Simulation summary

As measured, AgAlO2 (Pna21) has a band gap of 2.83 eV. Calculations on orthorhombic silver aluminum oxide with M08-SO yield a computed energy band gap of 5.10 eV.

Calculations on PtFe4Ni3 in C2 (+4.5% uniaxial strain along [100], other dimensions held) with DFT (PBEsol) yield a mean nearest-neighbour distance of 2.471 Å, a min. Pt–1NN distance of 2.552 Å and a distance from Pt to its farthest first-shell neighbor of 2.648 Å.